Computed values

[DFT (r2SCAN)] Cu2ScGaO4 (P-3m1), neutral Ga vacancy, 32-atom cell: net spin moment of the cell = 3 μB, largest spin moment on one atom = 0.234 μB
[DFT-PBEsol] Ti (Cmcm): density of states within about 0.4 eV of the Fermi level = 1.203 states/eV per atom, Drude plasma energy (mean over directions) = 3.930 eV, resistivity times mean free path, ρλ (mean over directions) = 11.48 10⁻¹⁶ Ω m²; vs expt.: Ti (P63/mmc): plasma energy 2.52 eV (Drude fit by eye to infrared optical constants)